Simulation summary

Compound  Symmetry  System  Method  Remark  Result  measured
cubic perovskite SrTiO3  -  -  LDA  -  average volume per atom 11.5 Å^3/atom  volume = 11.85 Å³/atom (diffraction)
Cu4Cd2Si2Te3S5  Pm, #6  -  PBEsol  -  theoretical bandgap 0.20 eV  -
Ni3InAl2(110) surface  P4/mmm, #123  thickness t = 4.1 Å  GAM  -  average DOS within approximately ±0.2 eV of the Fermi level 0.775 states/eV per atom  -
CaGa4O7  C2/c, #15  carbon atom occupying an oxygen lattice site (C_O) (site 1 of 4), 1/14 substitution  LDA  -  total spin moment ms of the cell 2 μB; largest local spin magnetic moment μ_spin 0.766 μB  -
CsGaSe2(100) surface  C2/c, #15  thickness t = 10.5 Å  r2SCAN  -  theoretical bandgap 2.45 eV  -
NbCoSi  F-43m, #216  iron atom occupying a cobalt lattice site (Fe_Co), 1/16 substitution  PBEsol  -  theoretical largest gap near EF 0.724 eV; theoretical E_gap (HOMO-LUMO) 0.000 eV  -
La3LuO4Bi4S8  I4mm, #107  -  r2SCAN+D3(BJ)  -  electron band mass 0.23 mₑ  -
Ti6CSb2  P-62m, #189  neutral interstitial nitrogen (N_i), 27-atom supercell, referenced to the pure elements  r2SCAN+SOC  doubtful: it includes the strain energy of another functional's geometry  formation energy E_f -1.82 eV  -
Hf2Te  -  (100) slab, approximately 8 Å thick  r2SCAN  -  average DOS within approximately ±0.2 eV of the Fermi level 0.812 states/eV per atom  -
Cu5Si  Cm, #8  -  r2SCAN+D3(BJ)  -  average DOS within approximately ±0.4 eV of the Fermi level 0.284 states/eV per atom  -
LaMnSbO6(11-20) surface  P312, #149  thickness t = 5.1 Å  r2SCAN+SOC  -  ionization potential 6.55 eV  -
BaSrPdAl  R3m  (11-20) surface, 11.0 Å film  r2SCAN  -  electron work function 2.67 eV  -
ZrTi3N4  I4/mmm  (100) surface, 4.3 Å film  r2SCAN+rVV10  -  electron work function 2.61 eV  -
Ge2TeSSe2  P21  -  PET-MAD-S 1.6+D3(BJ) (machine-learned potential)  -  Voigt–Reuss–Hill shear modulus 8.50 GPa; E_Hill 21.32 GPa; highest Gamma-point phonon wavenumber of the calculated cell 371.6 cm-1; Poisson's ratio (Hill) 0.254  -
2Ha-TaSe2  -  gallium atom occupying a tantalum lattice site (Ga_Ta), 1/8 substitution  rVV10  -  average DOS within approximately ±0.4 eV of the Fermi level 0.651 states/eV per atom  -
PdNiF2  R-3m  (11-20) surface, 7.1 Å film  HSE06  doubtful  theoretical bandgap 0.66 eV  -